* HfWZr2C4 (No. 47), on the lattice of HfWTi2C4: AM05 theoretical band gap 0.00 eV
* Zn2In2O5 (No. 160): sX-LDA theoretical band gap 2.32 eV [observed: Zn2In2O5 (phase not stated): band gap = 2.8 eV (n-type conducting)]
* tetragonal AgInS2: HSE06 hybrid DFT theoretical band gap 1.55 eV [observed: band gap = 1.87 eV (300 K)]
* CaWO4 (No. 13): evGW0@PBEsol theoretical band gap 5.80 eV
* Cu3Au-type TiPt3, at 8 GPa: HSE06 hybrid DFT theoretical band gap 0.00 eV
* V4SiSnC2 (No. 187), on the lattice of V4GaSnC2: r2SCAN+SOC theoretical band gap 0.00 eV
* Ti2Pt2GaSb (I-42d): HSE06 hybrid DFT theoretical band gap 1.43 eV
* KMgCuS2 (P2/c), at 1.5 GPa: r2SCAN meta-GGA theoretical band gap 2.57 eV
* fluorite-type BaBr2: DD-RSH-CAM+SOC theoretical band gap 7.27 eV
* wurtz-stannite AgCd2GaSe4 (Pmn21): DSH theoretical band gap 1.95 eV [observed: band gap = 1.7 eV (293 K, optical absorption edge)]
* BeAuVO4 (No. 82): HSE06 hybrid DFT theoretical band gap 2.36 eV
* AgH3N3C3O3Cl (No. 160): HSE06 hybrid DFT theoretical band gap 5.63 eV